compound, space group, system, measured, method, bulk modulus [GPa]
CuAuIn2Te4, P-42m, -, -, r2SCAN+rVV10, 31
AgInTe2, Ibam, -, AgInTe2 (I-42d): bulk modulus = 34.01 GPa (powder), r2SCAN+rVV10, 24
Ru4Si3Te, R3, spin-paired calculation, -, DFT-r2SCAN, 131
Nb4MoC5, I4/m, -, -, DFT-PBE, 306
sulvanite Cu3VS4, P-43m, -, -, DFT-r2SCAN, 47
LuSi, Cmcm, -, -, DFT-r2SCAN, 102
KTi2VO6, P-1, -, -, r2SCAN+rVV10, 73
Mo2ZnN, P63mc, -, -, DFT-r2SCAN, 216
GdTiTaO6, P312, -, -, DFT-r2SCAN, 164
ThZrMn4, Cmc21, -, -, DFT-r2SCAN, 64
BaPdSb, P63/mmc, -, -, DFT-r2SCAN, 56
Li2UF8, P-1, no spin, -, r2SCAN+rVV10, 35
full-Heusler Mn2VAl, -, -, -, DFT-PBEsol, 208
CsPtBr3, Pm-3m, -, -, DFT-r2SCAN, 46
LiBrO4, I-4, -, -, DFT-r2SCAN, 9
PrPt2Be, P6222, no spin, -, DFT-PBE, 126
La2W3Mo2N9, P4/mmm, -, -, DFT-r2SCAN, 273
NaB3O5, P21, -, -, r2SCAN+rVV10, 81
PbICl, Pnma, -, -, r2SCAN+rVV10, 26
RhCuGe, Pnma, -, -, DFT-r2SCAN, 181
AlTaO4, Pbcn, -, -, DFT-r2SCAN, 262
Y2B7C, Pmc21, -, -, DFT-r2SCAN, 197
Ba3AgSi5, P-62m, -, -, DFT-r2SCAN, 58
ordered K0.5Na1.5P3, Fmm2, -, -, r2SCAN+rVV10, 26